DFT results

DFT (LDA) predicts that AsI3 (space group R-3) (-1% uniaxial strain along [1-100]) has an average electron effective mass of 0.63 mₑ. DFT (LDA) gives TiSiO4 (space group F-43m) (remark: doubtful) an average electron effective mass of 3.23 mₑ. DFT (PBE) gives Hf2LaO6Rb (space group No. 123) an average electron effective mass of 0.55 mₑ. GLLB-SC predicts that rutile hafnium(IV) oxide (under uniaxial strain of +3% in the [110] direction) has an average electron effective mass of 0.83 mₑ. DFT (r2SCAN) predicts that K3TaO8 (space group I-42m) (+1.6% biaxial strain in the (001) plane, other dimensions held) has an average electron effective mass of 1.50 mₑ. DFT (PBEsol) predicts that C5Ge (space group No. 156) has an average electron effective mass of 0.45 mₑ. PBE+D3(BJ) predicts that anti-Ruddlesden-Popper Ca4OSb2 (-0.8% biaxial strain parallel to (001)) has an average electron effective mass of 0.18 mₑ. TPSS predicts that ordered Ga0.6Al0.4Sb (space group No. 5) has an average electron effective mass of 0.05 mₑ. RPBE predicts that GeO12Si4Sn (space group No. 5) (-0.8% biaxial strain parallel to (001)) has an average electron effective mass of 0.80 mₑ. DFT (PBEsol) gives Ba2LaAg5O6 (space group C2/m) an average electron effective mass of 0.68 mₑ. DFT (PBEsol) predicts that LuBiAl2O6 (space group R3) has an average electron effective mass of 0.43 mₑ. DFT (PBE) gives CsInMoS4 (space group F-43m) an average electron effective mass of 0.96 mₑ. DFT (PBE) predicts that SnSi6C7 (space group R3m) (+2% biaxial strain in the (11-20) plane, other dimensions held) has an average electron effective mass of 0.43 mₑ. GLLB-SC predicts that ordered InSe0.5S0.5 (space group No. 187) (under uniaxial strain of -1.5% in the [11-20] direction) has an average electron effective mass of 0.15 mₑ. When In0.5Ga0.5P (alloy, F-43m) is measured, the electron mass is 0.092 m_e (film, optically detected cyclotron resonance). DFT (PBEsol) gives ordered In0.5Ga0.5P (space group No. 31) (under uniaxial strain of +2% in the [100] direction) an average electron effective mass of 0.07 mₑ. DFT (r2SCAN) gives O6ScSn2Ta (space group No. 38) an average electron effective mass of 0.39 mₑ. DFT (LDA) gives AlGaIn2SSe3 (space group No. 156) (under uniaxial strain of -0.8% in the [1-100] direction) an average electron effective mass of 0.12 mₑ. GLLB-SC predicts that chalcopyrite N2NaP (space group No. 122) ((001) in-plane biaxial strain of -2.4%, no out-of-plane cell relaxation) has an average electron effective mass of 0.81 mₑ. DFT (PBE) predicts that BaSrZr2O6 (space group Pmm2) has an average electron effective mass of 0.60 mₑ. DFT (r2SCAN) gives AlGaInN3 (space group No. 8) an average electron effective mass of 0.18 mₑ. DFT (PBE) predicts that strontiofluorite (strontium difluoride) (-1.6% biaxial strain parallel to (110)) has an average electron effective mass of 0.51 mₑ. r2SCAN+rVV10 gives KLaO6Sn2 (space group No. 123) (+2% biaxial strain parallel to (110)) an average electron effective mass of 0.23 mₑ. MS2 gives CaO6PbTi2 (space group No. 121) (remark: doubtful) an average electron effective mass of 0.86 mₑ. DFT (PBE) predicts that Cl6CsLiPb2 (space group No. 123) has an average electron effective mass of 0.33 mₑ.